formula, symmetry, theory, remark, magnetic moment [μ_B/atom], experiment
Cd₂ZnTe₂Se, Cmc2₁, r2SCAN+rVV10, -, 0.0, -
Sc5TaC4, C2/m, r²SCAN, -, 0.0, -
La2Ta2(PO4)4(SO4)(SeO4), P1, HSE06, -, 0.0, -
In7CrSi4F24, P-43m, PBE0, the magnetic order is undecided, 0.1, -
ScTa₂S₆, P-31m, r2SCAN+rVV10, -, 0.0, -
CrHf₂O₆, P-1, r2SCAN+U, -, 0.2, -
Li₄FeNbW₂O₁₂, P1, r2SCAN+U, -, 0.0, -
Na₃ErV₂O₈, P2₁/c, r²SCAN, 4f moments left out, 0.0, -
V2O3, Ibca, r2SCAN+U, the magnetic order is undecided, 0.0, -
La₃PdCu₃, Cmcm, r²SCAN, -, 0.0, -
ThPt4Ga6, P-6m2, r²SCAN, -, 0.0, -
Ag15CuAl16Se8S24, P1, r2SCANh, -, 0.0, -
ZrTi2O, Cmmm, r2SCAN+rVV10, -, 0.0, -
Ruddlesden-Popper BaGd₂Mn₂O₇, P4₂/mnm, r²SCAN, the magnetic order is undecided, 0.0, -
ZnCoFe₄O₈, F-43m, r2SCAN+U, -, 1.2, "Co0.5Zn0.5Fe2O4 (alloy, Fd-3m): saturation moment per atom 0.8286 μB (nanostructure, 4 K, VSM to 10 T)"
brownmillerite Sr2In2O5, Ima2, r2SCANh, -, 0.0, -
V₇Ga, F4₁32, r²SCAN, the magnetic order is undecided, 0.2, -
Sc₄CSb₂, I4/mmm, r2SCAN+rVV10, the magnetic order is undecided, 0.2, -
V₆CN₂, P-31m, r²SCAN, -, 0.0, -
ErCu₄Al, P-6m2, r²SCAN, 4f moments left out, 0.0, -
LaRhSi₃, I4mm, r²SCAN, -, 0.0, -
La₂MgCo₂, P4/mbm, r²SCAN, -, 0.0, -
ScPtAl₅, P4/mmm, r²SCAN, -, 0.0, -
L12 triiron aluminide, -, r²SCAN, -, 1.8, Fe3Al (Fm-3m): saturation moment per atom 1.3 μB